r2SCAN predicts that Sc2CuSi3 (space group Fmmm) has a modulus of elasticity in shear of 74 GPa and a Young's modulus of elasticity of 182 GPa.
Eliashberg theory (on r2SCAN's linear response, with PBEsol's spin-orbit correction) gives YPtAl (space group Pnma) an electronic heat capacity coefficient calculated with r2SCAN, after any correction for spin-orbit interaction of 4.31 mJ/(mol K²), an anisotropic Migdal–Eliashberg critical temperature T_c (r²SCAN, SOC-corrected where applicable) of 0.1 K, an electron-phonon coupling constant λ of 0.37, a r2SCAN superconducting transition temperature from isotropic Eliashberg theory including any spin-orbit correction of 0.1 K, a defect-free London length λ_L calculated with r2SCAN, including the spin-orbit correction if any of 73 nm and a coherence length ξ of the defect-free superconductor from r2SCAN, with any correction for spin-orbit interaction of 4027 nm.
r2SCAN predicts that Ruddlesden-Popper Sr2TiO4 (space group I4/mmm) has a compression modulus of 139 GPa.
r2SCAN gives Sc2Ni2Tl (space group P4/mbm) a calculated band gap E_g of 0.00 eV.
r2SCAN gives the (101) facet of uklonskovite (NaMg(SO4)F·2H2O) a surface energy per unit area of 0.27 J m⁻².
PBEsol gives Sr2Au3Bi (space group P21/m) a compression modulus of 58 GPa.
r2SCAN, with independent particles gives Ti8Tl4CN3 (space group P-3m1) a film extinction coefficient at 193 nm of 2.19, a refractive index n of the film at 193 nm of 1.52 and a layer thickness d (OD = 3, λ = 193 nm) of 50 nm.
r2SCAN predicts that Ni3Cu5 (space group Cmmm) has a compression modulus of 186 GPa.
HSE06, on the structure from r2SCAN gives distorted infinite-layer CaFeO2 a high-frequency dielectric constant of 4.72.
r2SCAN gives orthorhombic Ca2Sn (112) a surface energy per unit area of 0.74 J m⁻².
r2SCAN predicts that zircon-type BiVO4 has a magnetic moment per atom of 0.00 μB per atom.
harmonic phonons in HSE06 (with PBEsol+U's Born charges) predicts that CuMnO2 (space group C2/m) has an average vibrational frequency calculated with the HSE06 hybrid functional of 346 cm^-1, a ZPE (HSE06) of 64.4 meV atom⁻¹, a minimum phonon frequency over cell-doubling q-points from HSE06 (negative values denote imaginary frequencies) of 43 cm^-1, an upper limit of the phonon spectrum calculated with HSE06 of 749 cm^-1, an average O force constant calculated with the HSE06 hybrid functional of 239 N/m and a centroid of the O partial phonon DOS (HSE06) of 474 cm^-1.
As measured, BaTiO3 (P4mm) has a thermal conductivity of 3 W/(m K) (ceramic). Boltzmann equation in r2SCAN predicts that rhombohedral BaTiO3 has a relative coherence contribution to the lattice thermal conductivity at 300 K (BTE, r2SCAN) of 5.33 %, a maximum-to-minimum directional phonon thermal conductivity ratio at 300 K from the r²SCAN functional of 1.08, a lowest directional κ_L at 300 K (r2SCAN) of 6.95 W/m-K, a mode-averaged phonon linewidth normalized by frequency at 300 K with the r2SCAN meta-GGA of 2.5 % and a mean κ_lat at T = 300 K obtained by solving the phonon Boltzmann equation with r2SCAN force constants of 7.34 W/m-K.
r2SCAN gives ordered CaSe0.25S0.75 (310) (space group Pm-3m) a surface energy per unit area of 0.69 J m⁻².
r2SCAN predicts that the (011) surface of Sr2Au3As (space group Imm2) has a surface energy per unit area of 0.59 J m⁻².
G₀W₀@r2SCAN, with spin-orbit coupling where it matters, averaged at 300 K, over all directions predicts that KCaBi (space group P4/nmm) has a direction-averaged hole mass from G0W0 of 2.22 m0.
r2SCAN predicts that monoclinic Y2MoO6 has a density of 5.35 g/cc, a decomposition energy (negative if stable) of -42 meV atom⁻¹ and an atomization energy per atom of 6.64 eV atom⁻¹.
r2SCAN with independent particles and HSE06's gap, at 589 nm predicts that Cu2MgSiSe3S (space group Cm) has an optical birefringence at λ = 589 nm (provided ħω is below the direct bandgap) of 0.130 and an index of refraction at λ = 589 nm (if hν is below the direct bandgap) of 2.74.
Boltzmann equation in r2SCAN, with Sn's mass set to 47.9 gives ilmenite-type MnSnO3 (temperature: 300, mass of: Sn, mass: 47.9) (remark: without scattering by spins) a b-axis lattice thermal conductivity at 300 K (BTE, r2SCAN) with the atomic mass of one element changed of 8.69 W/m-K and a lattice thermal conductivity along the c axis at 300 K (BTE, r2SCAN, one element's mass modified) of 6.17 W/m-K.
r2SCAN predicts that Nd3Lu (space group Pm-3m) has a formation energy per atom of 0.03 eV atom⁻¹.
r2SCAN+U predicts that Mg9V10O24 (space group P-1) has a compression modulus of 171 GPa.
HSE06 gives Rb2W2O7 (space group P21/c) a calculated band gap E_g of 3.93 eV.
phonons alone in r2SCAN, at 300 K predicts that Y4N3 (space group R-3m) has an electron MFP at 300 K (r²SCAN, incl. SOC correction if any) of 10.7 nm and a phonon-limited electrical resistivity at 300 K of 29.95 μΩ·cm.
r2SCAN+rVV10 predicts that K4(C4H4O6)2·H2O (space group C2) has a magnetic moment per atom of 0.00 μB per atom.
r2SCAN predicts that Gd2InSbO7 (space group Imma) has a modulus of elasticity in shear of 91 GPa and a Young's modulus of elasticity of 233 GPa.
r2SCAN predicts that Ca2InTaO6 (space group P21/c) has a compression modulus of 165 GPa.
the bands' velocities (r2SCAN, with PBEsol's spin-orbit correction) gives Hf3ZnN (space group Cmcm) (spin-orbit: if heavy) a plasma energy ħω_p calculated with r2SCAN, including any SOC shift of 3.84 eV.
r2SCAN with independent particles and HSE06's gap, at 589 nm predicts that Ba3MgTaNbO9 (space group P3m1) (gap: HSE06, wavelength: 589, thickness: 500) has an index of refraction at λ = 589 nm (if hν is below the direct bandgap) of 2.11 and an optical birefringence at λ = 589 nm (provided ħω is below the direct bandgap) of 0.023.
r2SCAN+rVV10 gives RbCdScTe3 (space group Cmcm) a Raman scattering efficiency of the strongest peak above 50 cm⁻¹ of 1393.7 10⁻⁹ per cm and steradian, a differential Raman cross-section per unit volume summed over all non-LO lines above 50 cm⁻¹ of 3800.9 10⁻⁹ per cm and steradian, a strongest-peak-to-total Raman area ratio A_peak/A_total of 37 % and an ω_max(Γ) without LO-TO splitting of 220 cm^-1.
r2SCAN+rVV10 gives Cu2CdSnSe3S (space group Cm) a formation energy per atom of -0.46 eV atom⁻¹.
In the lab, K2Pb2O3 (I213) shows a density of 5.98 g/cm³ (cubic). r2SCAN+rVV10 gives K2Pb2O3 (space group I213) a density of 6.17 g/cc, a decomposition energy (negative if stable) of -56 meV atom⁻¹ and an atomization energy per atom of 3.82 eV atom⁻¹.
In the lab, Cu2ZnSiS4 (Pmn21) shows a volume of 18.26 Å³/atom (296 K, diffraction). r2SCAN+rVV10 gives kesterite Cu2ZnSiS4 a volume per atom of 17.7 Å³/atom.